DFT results

Q: What does DFT (LDA) give for ZrSnO4 (space group No. 109)?
A: The volume is 12.3 Å³ per atom.

Q: What does DFT (r2SCAN) give for Ta3Co5 (space group No. 65)?
A: The volume is 12.9 Å³ per atom.

Task: estimate the MS-B86bl result for Bi4PdRh (space group No. 10).
Answer: volume 24.3 Å³ per atom

In experiments on PbTiO3 (P4mm), the volume is 12.63 Å³/atom (diffraction).
Q: What does DFT (LDA) give for PbTiO3 (space group No. 161)?
A: The volume is 11.9 Å³ per atom.

Q: What does rigid-ion Morse (force field) give for TiGeO4 (space group I-4m2) (-2.4% biaxial strain in the (001) plane)?
A: The volume is 10.7 Å³ per atom.

Task: estimate the PET-OMat-S (machine-learned potential) result for stannite-type Cu2HgSiTe4 (uniaxial strain ∥ [100]: +0.8%).
Answer: volume 28.8 Å³ per atom

Q: What does PET-OMat-S (machine-learned potential) give for GaBr2I (space group No. 194) (-1.5% equibiaxial strain in (11-20))?
A: The volume is 42.7 Å³ per atom.

Task: estimate the MS2 result for Ge2O (space group No. 164).
Answer: volume 14.0 Å³ per atom

Q: What does r²SCAN+D4 give for Cu2SiO4 (space group I-42d) (+1.6% biaxial strain in the (001) plane)?
A: The volume is 11.1 Å³ per atom.

Q: What does optB88-vdW give for ScRhPt2 (space group No. 123)?
A: The volume is 15.8 Å³ per atom.

Task: estimate the hybrid DFT (HSE06) result for HfPtZn2 (space group No. 225).
Answer: volume 15.5 Å³ per atom

Task: estimate the PET-OMat-S (machine-learned potential) result for Ba2CoSbO6 (space group No. 225) (remark: not the ground state).
Answer: volume 13.7 Å³ per atom

Task: estimate the DFT (PBEsol) result for ScHfAg4 (space group No. 123).
Answer: volume 18.0 Å³ per atom

Q: What does hybrid DFT (HSE06) give for BaAgGa6 (space group No. 123)?
A: The volume is 21.4 Å³ per atom.

Q: What does DFT (r2SCAN) give for ZrNbSn (space group No. 139) (+3% equibiaxial strain in (110))?
A: The volume is 22.3 Å³ per atom.

Experimentally, ZnTe (F-43m) at ambient pressure has a volume of 28.22 Å³/atom (diffraction).
Task: estimate the DFT (PBEsol) result for ZnTe (space group No. 216) (P = 2 GPa).
Answer: volume 26.9 Å³ per atom

Task: estimate the hybrid DFT (HSE06) result for MgScCuSn (space group No. 216).
Answer: volume 19.4 Å³ per atom

Q: What does MACE-MPA-0 (machine-learned potential) give for Ni3Al2Sn (space group No. 164)?
A: The volume is 13.3 Å³ per atom.

Q: What does DFT (r2SCAN) give for Ag2TeI4 (space group I4/m) (+0.8% biaxial strain in the (100) plane)?
A: The volume is 37.8 Å³ per atom.

Task: estimate the hybrid DFT (HSE06) result for Zn2SeS (space group No. 160) (remark: doubtful: the cell may not be fully relaxed).
Answer: volume 18.1 Å³ per atom

Q: What does PET-OMat-S (machine-learned potential) give for B2NP (space group No. 26) (+3.6% equibiaxial strain in (001))?
A: The volume is 9.3 Å³ per atom.

Q: What does DFT (r2SCAN) give for double perovskite Sr2AlNbO6?
A: The volume is 11.8 Å³ per atom.

Q: What does PET-OMAD-S (machine-learned potential) give for Ca2ScSe3 (space group No. 71)?
A: The volume is 22.9 Å³ per atom.

Task: estimate the DFT (PBEsol) result for Cu2SnTe3 (space group Imm2) (+3% biaxial strain in the (010) plane).
Answer: volume 29.0 Å³ per atom